DFT results

VNbSc2O7 (Cm) was studied in vdW-DF-cx, where its net magnetization equals 0.18 Bohr magnetons per atom.

Within r2SCAN-L, Hf3TeSe8 (R-3m) is found to have a computed minimum vertical band gap of 1.187 eV.

Sn2Pb3Si3 (Amm2) was studied in r2SCAN+SOC (remark: doubtful: the cell and its end members may not have kept one structure), where its excess enthalpy over a mechanical mixture of Amm2 Sn5Si3 and Amm2 Pb5Si3 equals 42.12 meV atom⁻¹.

Within DFT-r2SCAN, ordered Ga0.5Al0.5N (Pmmn) is found to have a unit cell dimension a of 2.922 angstrom, a b lattice parameter of 4.128 angstrom, a c lattice constant of 5.855 angstrom, a ρ of 5.865 g/cm^3, an average nearest-neighbor distance ⟨dNN⟩ of 2.037 angstrom and a minimum distance from Al to its nearest neighbors of 2.019 angstrom.

AgLa3 (P4/mmm) was studied in PET-OMat-S (machine-learned potential), where its incompressibility equals 28 GPa.

CuZrY (P4/nmm) was studied in MACE-MPA-0 (machine-learned potential), where its E_f equals -0.09 eV per atom.

Bi3Al2Ga3Sb2 (C2) was studied in CAM-B3LYP, where its mean atomic volume equals 30.4 Å3/atom.

Within PET-OMat-S (machine-learned potential), Si3Ge2Sn (P3m1) (remark: without LO-TO splitting) is found to have a top zone-centre optical mode of 463 1/cm.

LuPO4 (P4/nbm) was studied in DFT (LDA) (remark: doubtful: it includes the strain energy of another functional's geometry), where its E_f equals -3.27 eV per atom. Measurements on LuPO4 (I41/amd) find a formation enthalpy of -1956 kJ/mol, or -3.378 eV/atom (powder, 298.15 K, oxide-melt solution calorimetry).

ScFrTe2 (P6_3/mmc) was studied in r2SCAN+D3(BJ) (remark: without LO-TO splitting), where its top zone-centre optical mode equals 246 1/cm.

ScNbW4 (F-43m) was studied in DFT-r2SCAN, where its intrinsic resistivity at 300 K equals 11.4 μΩ·cm.

Al2Se5 (C2/m) (-3% uniaxial strain along [010]) was studied in r2SCAN+rVV10, where its energy relative to the unstrained structure equals 7.058 meV atom⁻¹ and its σ_uniaxial (tensile > 0) equals -3.021 GPa.

Ga5RuY (P4/mmm) was studied in vdW-DF-C09, where its mean atomic volume equals 18.0 Å3/atom.

Ni3Zn2Al (Cmmm) was studied in DFT (LDA) (remark: doubtful: it includes the strain energy of another functional's geometry), where its E_f equals -0.42 eV per atom.

ordered CdS0.25Se0.75 (Pm) was studied in r2SCAN+rVV10, where its mean atomic volume equals 27.7 Å3/atom.

Within DFT-r2SCAN, CaO2 (Pa-3) is found to have a ρ of 3.021 g/cm^3, an average nearest-neighbor distance ⟨dNN⟩ of 1.779 angstrom, a unit cell dimension a of 5.412 angstrom and a mean distance between the calcium site and the 6 closest atoms of 2.356 angstrom. As measured, CaO2 (I4/mmm) has a density of 3.23 g/cm³.

Within MACE-MPA-0 (machine-learned potential), Ga2Al3P3Se3 (Pmm2) is found to have an incompressibility of 56 GPa.

LiMoTa2 (P4/mmm) was studied in r2SCAN+SOC, where its computed band-gap energy equals 0.00 eV.

Within DFT (LDA), PtAu3 (C2/m) (-2.4% biaxial strain in the (001) plane) is found to have an average DOS within approximately ±0.2 eV of the Fermi level of 0.396 states/eV per atom and an avg. Fermi velocity vF of 7.850 10⁵ m/s.

Cu2ZnCoMg2 (C2/m) was studied in DFT-HSE06, where its computed band-gap energy equals 0.00 eV.

Within DFT-r2SCAN, iron(II) oxide (FeO) (P4_2/mmc) (remark: not the ground state; doubtful: the cell isn't fully relaxed) is found to have a net magnetization of 1.93 Bohr magnetons per atom.

IrHf (Cmmm) was studied in r2SCAN+SOC, where its mean atomic volume equals 17.3 Å3/atom.

Ag3LiI4 (I-42m) (+2% biaxial strain in the (001) plane) was studied in DFT-PBEsol, where its low-frequency dielectric constant equals 6.4.

Within DFT-PBEsol, Al5P2As2Bi (R3m) (-1.5% biaxial strain in the (0001) plane) is found to have an average DOS within approximately ±0.2 eV of the Fermi level of 0.102 states/eV per atom, an energy relative to the unstrained structure of 4.496 meV atom⁻¹ and an average in-plane stress (σxx + σyy)/2 (tensile > 0) of -1.985 GPa.

In2TlCsI4 (P2/m) (+1% uniaxial strain along [010]) was studied in DFT-r2SCAN, where its computed minimum vertical band gap equals 2.421 eV.

Al3Zn2 (R-3m) was studied in DFT-r2SCAN, where its E_f equals 0.03 eV per atom.

Within DFT-r2SCAN, ZnCoRhTa (I-4m2) (at 5 GPa) is found to have a min. optical phonon freq. at Γ (imag. as negative) of 150.6 1/cm.

Within DFT-HSE06, B2 InPd (-1% biaxial strain in the (111) plane) (remark: without LO-TO splitting) is found to have a top zone-centre optical mode of 149 1/cm.

Within SOGGA, Al2GaScN4 (R3m) is found to have an E_f of -1.22 eV per atom.

Within HLE17, Al4NP3 (Amm2) is found to have an electron effective mass of 0.23 m_0.

Ra2AsI (R-3m) (-1% uniaxial strain along [11-20]) was studied in DFT-HSE06, where its computed band-gap energy equals 1.90 eV.

Pd2B (P6_3/mmc) was studied in SCAN, where its mean atomic volume equals 12.3 Å3/atom. When Pd2B (Pnnm) is measured, the volume is 12.47 Å³/atom (diffraction).